First-principles data

orthorhombic GeSe by LDA -> theoretical minimum vertical band gap 0.765 eV; vs expt.: smallest direct gap = 1.15 eV (single crystal, room-temperature absorption)
MgCdSe2 in P3m1, (11-20) surface, 8.5 Å film by PBEsol -> theoretical minimum vertical band gap 2.031 eV
zincblende TiC(110) slab in F-43m, #216, 14.9 Å film by LAK -> theoretical minimum vertical band gap 0.611 eV
Sn3S2Se4 in R3, sheet, 2 layers by LDA -> theoretical minimum vertical band gap 0.821 eV
ZnMgO2 in Pmn21, #31 by revPBE -> theoretical minimum vertical band gap 1.875 eV; vs expt.: ZnMgO2 (alloy, P63mc): band gap = 4.5 eV (film)
monoclinic AlGaO3(100) slab, 11.8 Å film by HSE06@PBE -> theoretical minimum vertical band gap 4.739 eV; vs expt.: AlGaO3 (alloy, R-3c): band gap = 6.45 eV (film, XPS energy-loss onset)
corundum-type In2O3(0001) slab, 7.4 Å film by PBE+rVV10L -> theoretical minimum vertical band gap 1.486 eV; vs expt.: bulk In2O3 (cubic, Ia-3): band gap = 2.8 eV (direct)
In2PAs(11-20) slab in P3m1, #156, 4.2 Å film by optB88-vdW -> theoretical minimum vertical band gap 1.890 eV
SiTe2 in I-42d, (110) surface, 20.0 Å film by PBE0@PBE -> theoretical minimum vertical band gap 2.362 eV
Cd2SeTe(11-20) slab in P3m1, #156, 11.1 Å film by LDA -> theoretical minimum vertical band gap 1.327 eV
Ga5P3As2 in R3m, #160 by HSE03 -> theoretical minimum vertical band gap 1.584 eV; vs expt.: GaP0.6As0.4 (alloy, F-43m): smallest direct gap = 2.16 eV (polycrystal, 1e+17 carriers per cm³, 300 K, electroreflectance)
AlGa3InAs5 in Imm2, #44 by PBEsol -> theoretical minimum vertical band gap 0.368 eV
wolframite-type WZnO4 by HSE06@PBE -> theoretical minimum vertical band gap 4.700 eV
LiGaS2 in Pna21, (010) surface, 11.8 Å film by PBE0@PBE -> theoretical minimum vertical band gap 4.795 eV; vs expt.: bulk LiGaS2 (Pna21): band gap = 4.15 eV
BiSbSeTe2 in R3m, #160, 2D sheet, 2 layers by HSEsol -> theoretical minimum vertical band gap 0.737 eV
Na2BrCl(110) slab in P4/mmm, #123, 11.5 Å film by PBE0@PBE -> theoretical minimum vertical band gap 6.616 eV